First-principles data

When Ni5Cu3In4 (P3m1, trigonal) (under uniaxial strain of +2% in the [0001] direction) is calculated with r2SCAN meta-GGA, the density of states within about 0.4 eV of the Fermi level is 0.524 states/eV per atom.

We ran PET-MAD-S 1.6 (machine-learned potential) on B2 AuZn and found that its volume is 15.6 Å³/atom. Measurements on it find a volume of 15.48 Å³/atom (diffraction).

We ran DFT-LDA on WZ AlAs (under uniaxial strain of +1.5% in the [1-100] direction) (remark: without LO-TO splitting) and found that its top optical phonon is 362 cm-1. Experiment gives unstrained AlAs (zinc blende, F-43m) a highest zone-centre phonon of 363 cm⁻¹ (Raman).

When CuCrTe2 (P-4m2, tetragonal) (under uniaxial strain of +2% in the [100] direction) is calculated with DFT (PBEsol), the lattice constant c is 5.749 Å, the density is 5.893 g/cm³, the mean distance to the nearest neighbour is 2.559 Å, the shortest distance from Cr to its first shell of neighbours is 2.594 Å, the longest distance from Cr to its first shell of neighbours is 2.596 Å and the mean transverse strain is -0.829 %.

When HfZrGe2O8 (P2) is calculated with DFT (PBE), the computed band gap is 3.36 eV.

We ran DFT (PBE) on CaNiHg (Pnma) and found that its volume is 21.0 Å³/atom.

We ran BLYP on Al2BN3 (P63mc) and found that its computed smallest direct gap is 4.423 eV.

We ran PBE+U on Au3VO4 (C2/c, monoclinic) and found that its largest spin moment on one atom is 0.000 μB.

When GeSiO4 (P2_1, monoclinic) (under uniaxial strain of +1.5% in the [100] direction) is calculated with SevenNet-l3i5 (machine-learned potential), the volume is 15.7 Å³/atom.

We ran GFN1-xTB (tight binding) on Co4NiSi10 (R-3m, rhombohedral) (shear strain of +1.5% between the [1-100] and [0001] directions) and found that its energy relative to the unstrained cell is 0.320 meV/atom and its shear stress is 0.505 GPa.

We ran optB86b-vdW on 1T-HfSe2 (P-3m1, trigonal) and found that its volume is 24.9 Å³/atom.

We ran DFT (PBEsol) on NaGaTe2 (P4/mmm) and found that its energy of formation is -0.30 eV/atom.